Calculated properties

| Crystal | Space group | System | Theory | Remark | Result | lab value |
|---|---|---|---|---|---|---|
| Al₂O₃ | R3m, No. 160 | - | hybrid DFT (HSE06) | - | calculated direct band gap 6.041 eV | Al2O3 (α (sapphire), R-3c): band gap 8.8 eV |
| W₂SSe₂Te | P3m1, No. 156 | P3m1 ordering, 9% unlike pairs | r2SCAN+D3(BJ) | doubtful: a label or description may not fit the structure that was computed | calculated band-gap energy 0.7 eV | - |
| PtPdSi₂ | Pmn2₁, No. 31 | lattice fixed to that of PtNiSi₂ | DFT (PBEsol) | - | electronic density of states near the Fermi level (within about 0.2 eV) 0.202 states/eV per atom | - |
| Ca₂NF | P3̄m1, No. 164 | - | DFT (PBEsol) | - | average volume per atom 15 Å^3/atom | - |
| GdZnTl | P6₃/mmc, No. 194 | - | DFT (r2SCAN) | doubtful | electronic density of states near the Fermi level (within about 0.2 eV) 0.380 states/eV per atom; spin polarization near the Fermi level -6.26 % | - |
| CdMnCl₄ | - | 2D slab, biaxially strained in plane by +3.6% | PW91 | - | largest local magnetic moment (spin contribution) 4.681 Bohr magnetons; total energy per atom referenced to zero strain 13.20 meV/atom; mean normal membrane stress (tension positive) 1.304 N/m | - |
| normal spinel Mg₂TiO₄ | - | - | PBE0 | - | calculated direct band gap 6.975 eV | - |
| ordered Hf₀.₅Zr₀.₅Si | P2₁/c, No. 14 | uniaxial [001] strain of -3% | PET-MAD-S 1.6 (machine-learned potential) | - | total energy per atom referenced to zero strain 10.75 meV/atom; σ (uniaxial, tension positive) -6.783 GPa | - |
| Hf₂ZrCN₂ | P3̄m1, No. 164 | - | TPSS | - | electronic density of states near the Fermi level (within about 0.2 eV) 0.272 states/eV per atom | - |
| M-type LuTaO₄ | - | P = 5 GPa | HSE06@PBE | - | calculated band-gap energy 6.0 eV | - |
| MgZnO2 | C2/m | - | DFT (PBEsol) | - | calculated direct band gap 2.402 eV | MgZnO2 (alloy, P63mc): band gap 4.5 eV (film) |
| TiSn₂Si₃O₁₂ | P2, No. 3 | - | DFT (PBEsol) | doubtful | hole effective mass (harmonic mean over directions) 6.008 mₑ | - |
| ScCu₂ | I4/mmm, No. 139 | P = 15 GPa | DFT (PBEsol) | - | average volume per atom 13 Å^3/atom | - |
| Al₂Zr₂O₇ | C2/m, No. 12 | - | DFT (PBEsol) | - | average volume per atom 12 Å^3/atom | - |
| TiO₂ | P4₂/nmc, No. 137 | - | WC | doubtful: the cell is unstable against strain in DFT | stiffness matrix element C11 299.4 GPa; stiffness matrix element C12 330.9 GPa; stiffness matrix element C13 68.68 GPa; stiffness matrix element C33 193.9 GPa; stiffness matrix element C44 -190.5 GPa | - |
| ruthenarsenite (RuAs) | - | uniaxial [001] strain of -1% | SCAN | - | electronic density of states near the Fermi level (within about 0.2 eV) 0.680 states/eV per atom | - |
| MgGeO₃ | P4mm, No. 99 | - | HSE06@PBE | - | calculated direct band gap 4.043 eV | MgGeO3 (Pbca): optical gap 5.68 eV (polycrystal, 295 K, diffuse reflectance) |
| MgCdZnS₃ | P3m1, No. 156 | - | DFT (PBEsol) | - | Debye temperature derived from elastic moduli 283.7 K | - |
| Nb₃VC₂N₂ | Cm, No. 8 | - | LAK | - | electronic density of states near the Fermi level (within about 0.2 eV) 0.523 states/eV per atom | - |
| BeZn₃Te₄ | P3m1, No. 156 | - | DFT-LDA | - | average volume per atom 25 Å^3/atom | - |
| ordered Zr₀.₇₅Ti₀.₂₅S₂ | - | 2D slab | DFT (PBE) | - | hole effective mass (harmonic mean over directions) 0.235 mₑ | - |
| WIrO4 | Pmmm | - | CHGNet 0.3.0 (machine-learned potential) | doubtful: it relaxed to a cell whose proportions differ from the given one's by over 8% | average volume per atom 12 Å^3/atom | - |
| TaVO₅ | I4mm, No. 107 | - | DFT (PBEsol) | - | average volume per atom 17 Å^3/atom | TaVO5 (Pnma): volume 16.19 Å³/atom (diffraction) |
| ordered Ge₀.₂₅Si₀.₇₅ | Pmm2, No. 25 | - | DFT (r2SCAN) | - | average volume per atom 21 Å^3/atom | - |